Computed values

Formula, Space group, Method, Volume [Å³ per atom], lab value
SrCrF4, I4/mcm, r2SCAN+rVV10, 14.4, volume = 14.64 Å³/atom (diffraction)
cesium terbium sulfide (CsTbS2), "C2/c, No. 15", r2SCAN, 36.4, -